First-principles data

Q: What does hybrid DFT (HSE06) give for Hf2 S1 Se3 [P3m1, trigonal]?
A: The calculated minimum direct band gap is 2.020 eV.
When Hf2 S1 Se3 (alloy, P-3m1) is measured, the band gap is 1.35 eV (300 K, optical absorption edge).

Q: What does MACE-MPA-0 (machine-learned potential) give for C3 Ge2 Pb1 Si4 [I-4m2, tetragonal] (remark: doubtful: it relaxed to a cell whose proportions differ from the given one's by over 8%)?
A: The cell volume per atom is 15.9 Å³/atom.